Compound; Symmetry; Theory; Result; experiment
rhombohedral Ni₃S₂; -; revPBE; "lattice constant a 5.762 Å; lattice parameter c 7.193 Å"; a = 5.741, c = 7.139 Å
monoclinic ZnAs₂; -; PBE0; "lattice constant a 9.308 Å; lattice parameter b 7.736 Å; lattice parameter c 8.050 Å; β 102.49 °"; a = 9.287, b = 7.691, c = 8.01 Å (X-ray diffraction, on the paper's own axes)
monoclinic Sm₂Mn₃Sb₄S₁₂; No. 12; PBE+U; "lattice constant a 20.206 Å; lattice parameter b 3.907 Å; lattice parameter c 15.009 Å; β 125.97 °"; -
hematite (Fe₂O₃); -; AM05; "lattice constant a 4.921 Å; lattice parameter c 13.668 Å"; a = 5.038, c = 13.772 Å
tetragonal Ta₅Ge₃; No. 140; r2SCAN+D3; "lattice constant a 6.601 Å; lattice parameter c 11.967 Å"; a = 6.6, c = 12.01 Å (α, tetragonal)
sigma-phase Ta₂Al; -; PBE0; "lattice constant a 9.916 Å; lattice parameter c 5.191 Å"; a = 9.828, c = 5.232 Å (Nb2Al type)
alpha-quartz-type GaAsO₄; No. 152; optB88-vdW; "lattice constant a 4.983 Å; lattice parameter c 11.532 Å"; a = 5 Å (low quartz type)
orthorhombic Rb₃Ti₃O(PO₄)₃(P₂O₇); No. 29; vdW-DF3-opt2; "lattice constant a 18.312 Å; lattice parameter b 6.330 Å; lattice parameter c 14.830 Å"; a = 18.297, b = 6.304, c = 14.794 Å (orthorhombic, single crystal, 296.15 K, single-crystal XRD, on the paper's own axes)